Computed values

formula	space group	system	functional	result	expt.
monoclinic Ti3Mo13	C2/m	-	r2SCAN+rVV10	shear modulus 102 GPa; Young's modulus 269 GPa	-
tetragonal W3Mn2	P4/mmm	-	DFT (r2SCAN)	bulk modulus 215 GPa	-
cubic Ti2NbSn	Fm-3m	-	DFT (PBEsol)	volume 17.3 Å³/atom	-
monoclinic Ca2(O2)F2	C2/m	-	DFT (r2SCAN)	magnetic moment 0.00 μB/atom	-
rocksalt ZrC	Fm-3m	-	a learned potential, quasi-harmonic to first order, on a structure that the potential relaxed and DFT didn't	mean linear thermal expansion at 300 K by a learned potential 5.3 10⁻⁶/K; mean linear thermal expansion from 300 to 1000 K by a learned potential 6.3 10⁻⁶/K; mean Grüneisen parameter at 300 K by a learned potential 1.55; thermal pressure coefficient at 300 K by a learned potential 3.70 MPa/K; thermal expansion along a at 300 K by a learned potential 5.3 10⁻⁶/K; thermal expansion along b at 300 K by a learned potential 5.3 10⁻⁶/K	linear thermal expansion coefficient = 6.7 10⁻⁶/K (fcc), linear thermal expansion coefficient = 6.66 10⁻⁶/K (ceramic, 298 to 1073 K, hot-pressed or sintered)
orthorhombic Y2TeSe2	Immm	temperature: 300	DFT (PBEsol)	lattice thermal conductivity in its best direction at 300 K by the Boltzmann equation in PBEsol 4.53 W/(m K); mean lattice thermal conductivity with one isotope of each element at 300 K by the Boltzmann equation in PBEsol 3.40 W/(m K); share of the heat-carrying phonons' scattering that is by four-phonon collisions at 300 K by the Boltzmann equation in PBEsol 20.4 %; free path beyond which half of the heat is carried at 300 K by the Boltzmann equation in PBEsol 14.1 nm; lattice thermal conductivity along a at 300 K by the Boltzmann equation in PBEsol 3.83 W/(m K); lattice thermal conductivity along b at 300 K by the Boltzmann equation in PBEsol 4.53 W/(m K)	-
Ba3(BO3)As	P63/mmc	-	hybrid DFT (HSE06)	calculated band gap 2.29 eV	-
cubic LaAlO3	-	-	DFT (r2SCAN)	density 6.55 g/cm³; energy above competing phases -66 meV/atom; cohesive energy 6.82 eV/atom	LaAlO3 (pseudocubic perovskite, R-3c): density = 6.51 g/cm³ (single crystal, 298 K)
trigonal CaMg2Bi2	P-3m1	temperature: 300, grain: 20	Boltzmann equation in PBEsol	mean lattice thermal conductivity at 300 K by the Boltzmann equation in PBEsol 3.93 W/(m K); lattice thermal conductivity in its worst direction at 300 K by the Boltzmann equation in PBEsol 3.82 W/(m K); ratio of the best direction's lattice thermal conductivity to the worst's at 300 K by the Boltzmann equation in PBEsol 1.08; mean width of the phonons, as a share of their frequency, at 300 K by the Boltzmann equation in PBEsol 1.72 %; share of the lattice thermal conductivity that is tunnelling between modes at 300 K by the Boltzmann equation in PBEsol 1.52 %; mean lattice thermal conductivity in grains of 20 nm at 300 K by the Boltzmann equation in PBEsol 1.46 W/(m K)	thermal conductivity = 2.9 W/(m K) (polycrystal, 302 K, less the electrons' part)
hexagonal Sc3Zr2Si3	P63/mcm	-	DFT (r2SCAN)	volume 19.6 Å³/atom	-
orthorhombic NbAu	Cmme	-	DFT (r2SCAN)	formation energy -0.14 eV/atom	-
cubic Pb2MgWO6	Fm-3m	-	G0W0@r2SCAN (with r2SCAN's spin-orbit coupling added)	calculated least direct gap by G0W0 with spin-orbit coupling 3.62 eV; calculated excess of the least direct gap over the band gap by G0W0 with spin-orbit coupling 0.00 eV	-
rhombohedral ordered Cd0.8Zn0.2Te	R3m	-	HSE06, with r2SCAN's spin-orbit correction	calculated band gap in the photodiode 1.41 eV	-
monoclinic Ru3Rh7	C2/m	start: PBEsol	G0W0@PBEsol	lifetime of electrons at 2 eV by G0W0 from PBEsol 3.5 fs; inelastic mean free path of electrons at 2 eV by G0W0 from PBEsol 3.8 nm; lifetime of holes at 2 eV by G0W0 from PBEsol 3.6 fs; inelastic mean free path of holes at 2 eV by G0W0 from PBEsol 1.6 nm; inelastic mean free path of electrons at 5 eV by G0W0 from PBEsol 2.21 nm	-
tetragonal ordered AgIn0.5Ga0.5S2	I-4	gap: HSE06, wavelength: 248, thickness: 500	r2SCAN with independent particles and HSE06's gap, at long wavelengths	long-wave refractive index by independent particles 2.43; long-wave birefringence by independent particles 0.032	-
2H-GaAs	-	-	r2SCAN+rVV10	density 5.34 g/cm³; energy above competing phases 12 meV/atom; cohesive energy 3.48 eV/atom	GaAs (F-43m): cohesive energy = 156 kcal/mol, or 3.38 eV per atom; GaAs (zincblende, F-43m): density = 5.316 g/cm³ (300 K)